{"compound": "HgO", "space_group": "P63/mmc", "method": "r2SCAN+rVV10", "volume [Å^3/atom]": 13.9, "expt.": "HgO (Imm2): volume = 16.13 Å³/atom (diffraction)"}
{"compound": "Mn3IrC", "space_group": "Pm-3m", "method": "r2SCAN meta-GGA", "energy relative to competing phases [meV per atom]": 133, "D(E_F) [per eV per atom]": 0.48}
{"compound": "rutile-type PdF2", "space_group": "P42/mnm", "system": "transition: Néel", "method": "r2SCAN fit to orders, Monte Carlo", "Néel temperature from energy mapping [K]": 301, "expt.": "Néel temperature = 217 K (rutile)"}
{"compound": "Fe2CrCl6", "space_group": "Pnnm", "method": "r2SCAN+U", "total magnetic moment per atom [Bohr magnetons per atom]": 0.00}
{"compound": "FeCrF6", "space_group": "P2_1/c", "method": "r2SCAN+U", "maximum magnetic moment on an individual atom [Bohr magnetons]": 4.08, "J_s [T]": 0.00, "lowest energy among non-FM spin configurations, referenced to FM [meV per magnetic atom]": -60}
{"compound": "TlIn(CN2)2", "space_group": "I-42d", "method": "r2SCAN+rVV10", "first-step O2 uptake by mass [%]": 6.0}
{"compound": "Sr3La2Sb3", "space_group": "P6_3/mcm", "method": "DFT (PBE)", "computed band-gap energy [eV]": 0.00}
{"compound": "SrTaF7", "space_group": "R3m", "method": "PBE0", "computed band-gap energy [eV]": 8.79}